Within GGA-PBEsol, Na2SnMoO6 [#148] is found to have a theoretical smallest direct gap of 2.503 eV.
ordered SnS0.5Se0.5Te [#12] was studied in SevenNet-0 (machine-learned potential), where its G_Hill equals 8.04 GPa, its aggregate Young's modulus Y (VRH) equals 21.44 GPa, its ν (Hill average) equals 0.333, its aggregate compressional wave velocity V_P equals 2.413 km s⁻¹, its v_t (polycrystal) equals 1.207 km s⁻¹ and its Debye temperature from elastic constants equals 129.3 K.
Experiment gives BaPtSb (P-6m2) a band gap of 0 eV (a metal, no gap). BaPtSb [P-6m2] was studied in LAK, where its theoretical E_g equals 0.00 eV.
Ba2Bi2Te5 [#164] was studied in r2SCAN+rVV10 (remark: without LO-TO splitting), where its highest phonon wavenumber at q = 0 (without LO–TO splitting) equals 109 cm⁻¹.